cubic MgInBi [F4̄3m] | DFT-r2SCAN | lattice constant a: 7.057 Å | density: 6.579 g/cm³ | mean distance to the nearest neighbour: 3.056 Å | shortest distance between two atoms: 3.056 Å
TiV2Sb [P42/mmc] | DFT-r2SCAN | lattice constant a: 5.016 Å | lattice constant c: 4.972 Å
orthorhombic NiV₂O₆ [Amm2], N_{O} center (2-fold site), 16.7% N | DFT-r2SCAN | lattice constant a: 5.162 Å | lattice constant b: 5.306 Å | lattice constant c: 9.317 Å | change in volume per atom: -0.457 %
rhombohedral Mg₄Au₃In [R3̄m] | DFT-r2SCAN | lattice constant a: 4.709 Å | lattice constant c: 23.16 Å
tetragonal Y₂ZnSb₄ [P4̄m2], Sn_{Sb} center (site 3 of 3), 1 in 16 | DFT-r2SCAN | lattice constant a: 4.309 Å | lattice constant c: 9.905 Å | mean distance from the doped site to its 2 nearest neighbours: 2.638 Å | change in volume per atom: -0.477 %
tetragonal W₂RhAl₅ [P4/mmm] | DFT-r2SCAN | lattice constant a: 3.808 Å | lattice constant c: 8.170 Å
tetragonal HfNi₂Si₂ [I4/mmm], La_{Hf} center, 1 in 5 | DFT-r2SCAN | lattice constant a: 3.809 Å | lattice constant c: 9.567 Å | mean distance from the doped site to its 16 nearest neighbours: 3.030 Å | change in volume per atom: 4.045 %
hexagonal SrCuSb [P6₃/mmc] | DFT-r2SCAN | lattice constant a: 4.514 Å | lattice constant c: 8.897 Å; vs experimental value: a = 4.527, c = 8.752 Å (powder, X-ray diffraction)
Ruddlesden–Popper Sr₄Cr₃O₁₀, N_{O} center (site 2 of 4), 5% N | DFT-r2SCAN (remark: not the ground state) | lattice constant a: 3.817 Å | lattice constant c: 27.85 Å | mean distance from the doped site to its 2 nearest neighbours: 1.828 Å | change in volume per atom: 0.764 %
trigonal SiC [P3m1], Ru_{Si} center (site 5 of 5), 1 in 20 | DFT-r2SCAN | lattice constant a: 3.090 Å | lattice constant c: 12.66 Å | mean distance from the doped site to its 4 nearest neighbours: 1.984 Å | change in volume per atom: 1.358 %
monoclinic WAlO₄ [C2/m], B_{Al} center, 1 in 8 | DFT-r2SCAN | lattice constant a: 9.171 Å | lattice constant b: 5.673 Å | lattice constant c: 4.621 Å | mean distance from the doped site to its 6 nearest neighbours: 2.043 Å | change in volume per atom: 1.128 %
rhombohedral Y₃Sc₄N₇ [R3̄m] | DFT-r2SCAN | lattice constant a: 3.304 Å | lattice constant c: 56.68 Å
hexagonal Sc₃O [P6₃22] | DFT-r2SCAN | lattice constant a: 5.637 Å | lattice constant c: 5.201 Å
cubic PtPd₆Ag [Fm3̄m], Cd_{Pd} center, 1 in 24 | DFT-r2SCAN | lattice constant a: 7.882 Å | mean distance from the doped site to its 12 nearest neighbours: 2.800 Å | change in volume per atom: 0.748 %
ordered inverse spinel Mg₂TiO₄, W_{Ti} center, 1 in 4 | DFT-r2SCAN | lattice constant a: 5.988 Å | lattice constant c: 8.444 Å | mean distance from the doped site to its 6 nearest neighbours: 2.027 Å | change in volume per atom: 1.064 %
tetragonal Ba₄YO₅ [I4] | DFT-r2SCAN | lattice constant a: 8.475 Å | lattice constant c: 5.466 Å | density: 6.076 g/cm³ | mean distance to the nearest neighbour: 2.436 Å | mean distance from Y to its 5 nearest neighbours: 2.297 Å
orthorhombic Sr₂Pd₃P₃ [Immm], Ba_{Sr} center (next to 6 P and 8 Pd), 1 in 8 | DFT-r2SCAN | lattice constant a: 4.211 Å | lattice constant b: 4.268 Å | lattice constant c: 34.43 Å | mean distance from the doped site to its 14 nearest neighbours: 3.285 Å | change in volume per atom: 1.054 %
orthorhombic W₂Ir₃Co₃ [Amm2] | DFT-r2SCAN | lattice constant a: 4.285 Å | lattice constant b: 5.385 Å | lattice constant c: 9.166 Å
monoclinic W₂MoAl₈ [C2/m], In_{Al} center (next to 7 Al and 5 W), 1 in 24 | DFT-r2SCAN | lattice constant a: 9.169 Å | lattice constant b: 3.671 Å | lattice constant c: 10.06 Å | mean distance from the doped site to its 12 nearest neighbours: 2.867 Å | change in volume per atom: 1.391 %
orthorhombic RaAg₂SnSe₄ [I222] | DFT-HSE06 | lattice constant a: 7.107 Å | lattice constant b: 7.779 Å | lattice constant c: 8.675 Å | density: 6.068 g/cm³ | mean distance to the nearest neighbour: 2.666 Å | shortest distance between two atoms: 2.536 Å
orthorhombic NbMoSSe₃ [Pmm2], Te_{S} center, 1 in 4 | r2SCAN+D3(BJ) | lattice constant a: 3.378 Å | lattice constant b: 12.87 Å | lattice constant c: 5.845 Å | mean distance from the doped site to its 3 nearest neighbours: 2.759 Å | change in volume per atom: 2.817 %
1T-NbS2 [P-3m1] | r2SCAN+D3(BJ) | lattice constant a: 3.371 Å | lattice constant c: 5.892 Å | density: 4.496 g/cm³ | mean distance to the nearest neighbour: 2.473 Å | mean distance from S to its 3 nearest neighbours: 2.473 Å; vs experimental value: NbS2 (P-3m1): a = 3.42, c = 5.938 Å (film, 293 K, synchrotron powder XRD); NbS2 (R3m): density = 4.54 g/cm³
cubic perovskite SrFeO₃, Sn_{Fe} center, 1 in 7 | DFT-r2SCAN | lattice constant a: 3.871 Å | mean distance from the doped site to its 6 nearest neighbours: 2.020 Å | change in volume per atom: 3.470 %
orthorhombic PdAu [Pmma] | DFT-r2SCAN | lattice constant a: 4.708 Å | lattice constant b: 2.845 Å | lattice constant c: 4.847 Å | density: 15.52 g/cm³ | mean distance to the nearest neighbour: 2.796 Å | shortest distance between two atoms: 2.796 Å
orthorhombic Cu₂O₃ [Cmmm] | DFT-r2SCAN | lattice constant a: 7.306 Å | lattice constant b: 9.436 Å | lattice constant c: 2.866 Å
rhombohedral SrGe₂ [R3̄m] | DFT-r2SCAN | lattice constant a: 4.108 Å | lattice constant c: 32.01 Å
Hf3Pd4Bi2Sb2 [Fmm2] | DFT-r2SCAN | lattice constant a: 9.002 Å | lattice constant b: 9.002 Å | lattice constant c: 12.68 Å
tetragonal Mg₂CuGaSe₄ [I4̄2m], Cl_{Se} center, 1 in 20 | DFT-HSE06 | lattice constant a: 5.825 Å | lattice constant c: 11.58 Å | mean distance from the doped site to its 4 nearest neighbours: 2.722 Å | change in volume per atom: 1.124 %
cubic ScFe₄Ga [F4̄3m], Nb_{Sc} center, 1 in 4 | DFT-r2SCAN | lattice constant a: 6.871 Å | mean distance from the doped site to its 16 nearest neighbours: 2.865 Å | change in volume per atom: -2.161 %
orthorhombic SrAgAl₂Si [Imm2] | DFT-r2SCAN | lattice constant a: 4.233 Å | lattice constant b: 4.439 Å | lattice constant c: 11.07 Å | density: 4.430 g/cm³ | mean distance to the nearest neighbour: 2.706 Å | shortest distance between two atoms: 2.512 Å
InAl5P4Sb2 [P3m1] | DFT-r2SCAN | lattice constant a: 4.060 Å | lattice constant c: 20.18 Å
hexagonal HfB₂, Ti_{Hf} center, 1 in 8 | DFT-r2SCAN | lattice constant a: 3.123 Å | lattice constant c: 3.455 Å | mean distance from the doped site to its 12 nearest neighbours: 2.474 Å | change in volume per atom: -1.532 %